Formula	Symmetry	Theory	Result	measured
AlMg15	P-6m2	r²SCAN	plasma frequency 5.94 eV; √⟨v_F²⟩ 8.89 ×10⁵ m/s; ρλ 13.2 ×10⁻¹⁶ Ω m²; ħω_p,min 5.91 eV; maximum Drude plasma frequency 6.00 eV; ρ0λ along the best axis 13.1 ×10⁻¹⁶ Ω m²	-
L21 GaCrFe2	-	r²SCAN	mean atomic volume 12 Å³ per atom	volume 12.35 Å³/atom (diffraction)